With EAM (force field), we obtain for B11 ZrAg (P4/nmm, no. 129) (remark: doubtful: it relaxed to a cell whose proportions differ from the given one's by over 8%) a lowest zone-centre optic mode frequency (negative when imaginary) of 116.4 cm-1.
With PET-OMat-S+D3(BJ) (machine-learned potential), we obtain for Na2Zn2O3 (P43212) (+2% biaxial strain in the (100) plane) a total energy per atom referenced to zero strain of 3.155 meV atom⁻¹ and a direction-averaged in-plane stress σip (positive for tension) of 2.029 GPa.
With DFT-PBEsol, we obtain for SiO2 (C2/c, no. 15) a volume of 15.2 Å3/atom. Measurements on it find a volume of 17.22 Å³/atom (diffraction).
With r2SCAN+rVV10, we obtain for SbFeO3 (R3m, no. 160) ([0001] axis strained uniaxially by -0.75%) a hole conductivity effective mass (directional harmonic mean) of 1.429 m₀ and a maximum spin magnetic moment on a single atom of 3.972 Bohr magnetons.
With DFT-PBE, we obtain for ordered SrHf0.5Ti0.5O3 (Pmm2, no. 25) ([010] axis strained uniaxially by +2%) an effective mass of electrons of 1.54 m₀.
Calculations on a two-dimensional (2D) nanosheet of CrSBr (uniaxially strained in-plane by +1.2%, normal to a shortest lattice vector) with PBE+U yield a maximum spin magnetic moment on a single atom of 2.981 Bohr magnetons.
With PET-OMat-S (machine-learned potential), we obtain for CsCl-type YRh (remark: without LO-TO splitting) a highest Γ-point phonon frequency of 136 cm-1.
Calculations on ordered In0.75Ga0.25P (P3m1, no. 156) with LAK yield a theoretical energy gap of 1.16 eV. When In0.75Ga0.25P (P63mc) is measured, the band gap is 1.6 eV (nanostructure, 10 K, photoluminescence assigned to band-to-band emission).
Calculations on Co2Ni3Cu3 (P4mm, no. 99) (+1% isotropic strain within the (110) plane) with SevenNet-0 (machine-learned potential) yield a volume of 11.2 Å3/atom.
With PET-OMAD-S (machine-learned potential), we obtain for ZnGeN2 (P3m1, no. 156) ([11-20] axis strained uniaxially by +1.6%) a lowest zone-centre optic mode frequency (negative when imaginary) of 115.5 cm-1.
Calculations on GaBP2 (P-4m2, no. 115) with r2SCAN+D3(BJ) yield an incompressibility of 123 GPa.
Calculations on PtGe2Te3 (Immm, no. 71) with DFT-PBEsol yield a density of states N(E) averaged over approximately EF ± 0.2 eV of 0.410 states/eV per atom.
Calculations on Ba3SnTa2O9 (P-3m1, no. 164) with MACE-MPA-0 (machine-learned potential) (remark: without LO-TO splitting) yield a highest Γ-point phonon frequency of 754 cm-1.
With PBE+D3(BJ), we obtain for TiS2 (P-3m1) (-3% biaxial strain in the (0001) plane) a volume of 17.1 Å3/atom. In the lab, unstrained TiS2 (P-3m1) shows a volume of 19.14 Å³/atom (diffraction).
Calculations on MnHg3OF6 (P63mc) with PBE+U yield a volume of 14.7 Å3/atom.
Calculations on V4C2AsCl (P-6m2, no. 187) with DFT (r2SCAN) yield a density of states N(E) averaged over approximately EF ± 0.2 eV of 0.857 states/eV per atom.
Calculations on TaNb2AsO10 (Pm) (-3% uniaxial strain along [010], other dimensions held) with DFT (r2SCAN) yield a hole conductivity effective mass (directional harmonic mean) of 1.710 m₀, a total energy per atom referenced to zero strain of 12.18 meV atom⁻¹ and a uniaxial stress (tension positive) of -9.593 GPa.
With revTPSS, we obtain for HgSb (Pbca, no. 61) a volume of 29.1 Å3/atom.
Calculations on Mo2Pt4NiSi5 (Pm, no. 6) ([001] axis strained uniaxially by -2%) with DFT-PBEsol yield a density of states N(E) averaged over approximately EF ± 0.4 eV of 0.477 states/eV per atom, a total energy per atom referenced to zero strain of 3.638 meV atom⁻¹ and a uniaxial stress (tension positive) of -3.759 GPa.
Calculations on SrPbF4 (P4/nmm, no. 129) with AM05 (remark: doubtful: it includes the strain energy of another functional's geometry) yield a ΔHf of -2.95 eV atom⁻¹.
Calculations on ZrTi3CrN5 (I4mm, no. 107) with DFT-PBE yield a ΔHf of -1.41 eV atom⁻¹.
Calculations on Al2GaAs3 (I-4m2, no. 119) (+3% isotropic strain within the (110) plane) with HSE06@PBE yield a theoretical Eg (direct) of 1.835 eV.
With SevenNet-0 (machine-learned potential), we obtain for Fe2Co3Pt3 (P-4m2, no. 115) a volume of 13.1 Å3/atom.
With HSE06@PBE, we obtain for Ba2CaWO6 (I4/m, no. 87) a theoretical energy gap of 4.75 eV. As measured, Ba2CaWO6 (I4/m) has a band gap of 3.6 eV (powder, diffuse reflectance).
With DFT-PBE, we obtain for SiGe (Ama2) (-2% uniaxial strain along [010]) a volume of 22.3 Å3/atom.
With HSEsol, we obtain for ordered Hf0.5Zr0.5O2 (R-3m, no. 166) a theoretical Eg (direct) of 5.223 eV.
With revPBE, we obtain for Co3Ir (Pmm2, no. 25) a magnetization M of 1.29 μB/atom.
With DFT (LDA), we obtain for Al2SbI (P-6m2, no. 187) a density of states N(E) averaged over approximately EF ± 0.2 eV of 0.397 states/eV per atom.
With DFT-PBE, we obtain for a two-dimensional (2D) nanosheet of PbS (in the SnS lattice) a mean nearest-neighbour distance of 2.700 angstrom, a separation of the outermost nuclei along the surface normal of 2.860 angstrom and an average distance from the Pb site to its 3 nearest neighbors of 2.875 angstrom.
Calculations on SiSn (P3m1) with LDA (VWN) yield a density of states N(E) averaged over approximately EF ± 0.2 eV of 0.180 states/eV per atom.
With PBE+U, we obtain for GdCu10P4 (C2/m, no. 12) a volume of 14.0 Å3/atom.
With DFT (LDA), we obtain for Ta2MoHg (Fm-3m, no. 225) (pressurized to 8 GPa) a lowest zone-centre optic mode frequency (negative when imaginary) of 127.7 cm-1.